DFT results

| Formula | Symmetry | System | Method | Remark | Result | experiment |
|---|---|---|---|---|---|---|
| PbBiO2Cl(110) slab | No. 63 | 20.4 Å slab | r²SCAN | - | IP 5.57 eV | - |
| ordered Cs2.5K0.5Bi | No. 187 | potassium-site sodium (Na_{K}), site fraction 1/4 | r2SCAN+SOC | doubtful: it includes the strain energy of another functional's geometry | energy of substitution 0.21 eV | - |
| Ni2Al5 | - | slab model of the (001) surface, thickness ~10 Å, In replacing the outermost Al atoms | GGA-PBEsol | doubtful | DOS within ~0.2 eV of EF 0.387 states/eV per atom | - |
| Ga2AlP3 | No. 6 | aluminum-site silicon (Si_{Al}) (site 1 of 2), site fraction 1/4 | LDA | - | calculated largest energy gap near the Fermi level 1.173 eV; calculated gap between the highest occupied and lowest unoccupied levels 0.000 eV | - |
| BeZn3Se2S2 | No. 35 | - | GLLB-SC | - | hole eff. mass (directional harmonic avg.) 0.469 m0 | - |
| Sr2Pt4NiGe3 | No. 115 | platinum-site gallium (Ga_{Pt}) (site 2 of 3), dopant: Ga, 12.5% | r²SCAN | - | DOS within ~0.4 eV of EF 0.680 states/eV per atom | - |
| Ta2NiAl3 | No. 166 | aluminum-site lead (Pb_{Al}), site fraction 1/12 | GGA-PBEsol | - | DOS within ~0.4 eV of EF 0.501 states/eV per atom | - |
| LiCrSe2(11-20) slab | No. 164 | 10.9 Å slab | GGA-PBEsol | - | largest local magnetic moment (spin contribution) 2.915 Bohr magnetons | - |
| ordered BaSe0.8Te0.2 | No. 87 | - | LDA | doubtful: it includes the strain energy of another functional's geometry | ΔHf -2.16 eV per atom | - |
| beta-lutetium pyrosilicate | - | - | DD-RSH-CAM | - | calculated largest energy gap near the Fermi level 8.677 eV; calculated gap between the highest occupied and lowest unoccupied levels 8.677 eV | optical gap = 7.15 eV (10 K, exciton peak in synchrotron VUV luminescence excitation) |
| α-cristobalite GeO2 | P41212 | (001) surface, 9.0 Å film | r²SCAN | - | γ_surf 1.69 J m⁻² | - |
| GdAgCu4 | F-43m | Au substituting for Cu, 1 in 16 | optPBE-vdW | - | DOS within ~0.4 eV of EF 0.525 states/eV per atom; spin polarization around the Fermi energy -16.99 %; net μ_spin per cell 28.73 Bohr magnetons; largest local magnetic moment (spin contribution) 6.802 Bohr magnetons | - |
| β-Ge3N4 | P63/m | Pt substituting for Ge, 1 in 12 | LDA | doubtful: it includes the strain energy of another functional's geometry | energy of substitution 4.78 eV | - |
| AuCu2Zn | - | slab model of the (110) surface, approximately 9 Å in thickness, {101}-oriented in the parent tetragonal frame, cadmium in place of the outermost gold | HSE06 | - | DOS within ~0.2 eV of EF 0.236 states/eV per atom | - |
| SnHg3Se4(100) slab | No. 121 | 6.3 Å slab | WC | - | γ_surf 0.47 J m⁻² | - |
| ScIrGa(001) slab | No. 62 | 15.0 Å slab | GGA-PBEsol | - | DOS within ~0.2 eV of EF 0.601 states/eV per atom | - |
| Ca2Pd6Sb | No. 12 | palladium-site cobalt (Co_{Pd}) (10-fold site), site fraction 1/24 | r²SCAN | - | energy of substitution 1.12 eV | - |
| ScAlGe(010) slab | No. 63 | 19.6 Å slab | HSE06 | doubtful: it includes the strain energy of another functional's geometry | γ_surf 1.33 J m⁻² | - |
| ordered Ta0.5Nb0.5W2Mo | No. 115 | neutral tungsten monovacancy (V_{W}) (site 1 of 3), 32-site supercell, all Δμ = 0 relative to the elemental phases | PET-OMAD-S (machine-learned potential) | - | formation energy 4.70 eV | - |
| Ca2LaSbO6(001) slab | No. 14 | 4.1 Å slab | HSE06 | - | IP 4.62 eV | - |
| Hf3N | No. 167 | hafnium-site zirconium (Zr_{Hf}), site fraction 1/24 | LDA | doubtful: it includes the strain energy of another functional's geometry | energy of substitution 0.05 eV | - |
| Ti3In | No. 225 | - | r2SCAN+D3(BJ) | - | DOS within ~0.4 eV of EF 0.871 states/eV per atom; spin polarization around the Fermi energy -22.03 %; largest local magnetic moment (spin contribution) 1.601 Bohr magnetons | - |
| ZrPd3Hg4 | No. 139 | - | HSE06 | - | DOS within ~0.4 eV of EF 0.589 states/eV per atom | - |
| NiCu2Al2 | - | (010) film, about 7 Å thick ({001} on the underlying tetragonal axes), with In for the outermost Al | LDA | - | work function φ 4.65 eV | - |
| stannite copper zinc tin sulfide | - | - | GGA-PBEsol | - | a-axis lattice constant 5.379 angstrom; c-axis lattice parameter 10.75 angstrom | a = 5.434, c = 10.856 Å (single crystal, single-crystal diffraction) |
| RuP3 | No. 2 | - | SOGGA | doubtful: it includes the strain energy of another functional's geometry | ΔHf -0.60 eV per atom | - |
| Sc6CoNiIn4 | No. 139 | - | optB88-vdW | doubtful: a missing or small moment may come from starting with too little spin, or none | magnetic moment 0.00 μB/atom | - |
| Pb4CdS5 | No. 71 | - | HSE06 | - | mean atomic volume 25.3 Å³/atom | - |
| AlBiV2O8 | No. 2 | - | GGA-PBEsol | - | ΔHf -2.30 eV per atom | - |
| MgSc5Ir4(110) slab | No. 123 | 6.6 Å slab | PET-MAD-S 1.6 (machine-learned potential) | - | γ_surf 1.69 J m⁻² | - |
| Ca2Ru2O7 | No. 141 | - | MS1 | - | DOS within ~0.4 eV of EF 0.690 states/eV per atom | - |
| ordered Ga0.2Al0.8P0.8As0.2 | No. 82 | phosphorus-site antimony (Sb_{P}), site fraction 1/16 | GGA-PBEsol | - | energy of substitution 1.19 eV | - |